Simulation summary

formula & symmetry & system & theory & remark & result & experiment \\
\hline
niobium arsenide(110) & #109 & 7.3 Å thick film & PET-OMat-S (machine-learned potential) & - & surface energy 1.85 J/m² & - \\
Hf$_2$ZrS$_6$ & #12 & - & HSE06@PBE & - & theoretical band gap 1.67 eV & - \\
L12 Ni$_3$Fe(111) & #221 & 4.1 Å thick film & MACE-MPA-0 (machine-learned potential) & - & surface energy 1.85 J/m² & - \\
Cs$_3$RbBa$_4$I$_{12}$ & #6 & - & HSE06@PBE & - & theoretical band gap 4.60 eV & - \\
HfSn$_3$S$_8$ & #166 & - & r2SCAN & - & lattice constant a 7.385 Å; lattice constant c 17.99 Å & - \\
Cs2Rb2WSeO6 & P3 & - & LDA & doubtful & mean electron mass 8.00 electron masses & - \\
gold(III) oxide(010) & #43 & 9.7 Å thick film & PET-OMAD-S (machine-learned potential) & - & surface energy 1.39 J/m² & - \\
Hf$_2$ZrTiS$_8$ & - & neutral vacancy on the sulfur sublattice (next to 2 Hf and 1 Ti) in a sheet, 36-site supercell & PBEsol & - & work function 5.24 eV & - \\
Mo$_4$S$_3$Te$_5$ & #156 & - & rev-vdW-DF2 & - & lattice constant a 3.393 Å; lattice constant c 26.68 Å & - \\
LiSrTiH$_6$ & #216 & neutral vacancy on the titanium sublattice, 36-atom host supercell, chemical potentials taken from the elemental phases & PBEsol & - & defect formation energy 4.50 eV & - \\
HfSSe & P21/m & - & GLLB-SC & - & theoretical smallest direct gap 1.706 eV & - \\
B32 LiZn & - & - & PBEsol & - & volume 14.0 Å³ per atom & volume = 15.14 Å³/atom (diffraction) \\
TiHfCN & R3m & (11-20) surface, 9.5 Å film & PBEsol & - & work function 3.10 eV & - \\
Ba$_2$OTe & #12 & with +0.75% equibiaxial strain parallel to (11-20) in the ordered crystal's frame & HSE06 & - & theoretical widest gap near the Fermi level 1.732 eV; theoretical gap between filled and empty levels 1.732 eV & unstrained Ba2OTe (P4/nmm): optical gap = 3.0 eV (approximate value) \\
orthorhombic lanthanum tantalate & - & - & CHGNet 0.3.0 (machine-learned potential) & - & volume 14.1 Å³ per atom & volume = 13.70 Å³/atom (diffraction) \\
PtPdGeSi(110) & #26 & 9.3 Å thick film & r2SCAN & - & theoretical band gap 0.00 eV & - \\
orthorhombic Cu2GeSe3 & Imm2 & - & r2SCAN & - & density of states within about 0.2 eV of the Fermi level 0.153 states/eV per atom & - \\
Sn$_3$SiS$_4$Se$_4$ & #1 & - & MACE-MPA-0 (machine-learned potential) & - & bulk modulus 14 GPa & - \\
WC-type molybdenum phosphide(11-20) & - & 8.0 Å thick film & PBEsol & - & work function 4.59 eV & - \\
α-zirconium monosilicide & #62 & - & PBEsol & - & density of states within about 0.2 eV of the Fermi level 0.266 states/eV per atom & - \\
layered hexagonal aluminum nitride & - & neutral nitrogen self-interstitial, 48-site supercell & PBE & - & largest shift of a host atom 0.682 Å & - \\
YSc$_2$In$_2$N$_5$(010) & #71 & 7.0 Å thick film & PBE & doubtful: it includes the strain energy of another functional's geometry & surface energy 0.82 J/m² & - \\
Ge$_5$Si$_3$ & #156 & neutral vacancy on the silicon sublattice (site 3 of 3), 32-site supercell & rev-vdW-DF2 & - & theoretical gap between filled and empty levels 0.000 eV & - \\
litharge (lead(II) oxide) & - & isolated sheet, 2L & vdW-DF-C09 & - & electron affinity 2.32 eV & - \\
Ti$_2$CN & #123 & neutral vacancy on the titanium sublattice (next to 4 C and 2 N), 32-site supercell & PBE & - & mean outward shift of the defect site's first shell of neighbours 0.055 Å; largest shift of a host atom 0.077 Å & - \\
MgZnO$_2$(11-20) & #166 & 6.0 Å thick film & HSE06@PBE & - & theoretical band gap 2.79 eV & MgZnO2 (alloy, P63mc): band gap = 4.5 eV (film) \\
TaNbTc$_2$(110) & #225 & 6.8 Å thick film & PBEsol & - & work function 4.99 eV & - \\
palladium diselenide(010) & #205 & 9.4 Å thick film & PBE & - & density of states within about 0.2 eV of the Fermi level 0.414 states/eV per atom & - \\
sodium selenate & #70 & neutral vacancy on the oxygen sublattice, 28-atom host supercell, chemical potentials taken from the elemental phases & LDA & doubtful: it includes the strain energy of another functional's geometry & defect formation energy 1.68 eV & - \\
Pb$_2$CaWO$_6$ & #87 & - & vdW-DF2 & - & energy of formation -2.35 eV per atom & - \\
Ru2Ni & P-3m1 & (11-20) surface, 5.3 Å film & PBEsol & - & surface energy 2.96 J/m² & - \\
Sr$_3$Zn$_4$Sb$_4$ & #12 & neutral vacancy on the strontium sublattice (17-fold site), 33-site supercell & PBEsol & - & density of states within about 0.4 eV of the Fermi level 0.346 states/eV per atom & - \\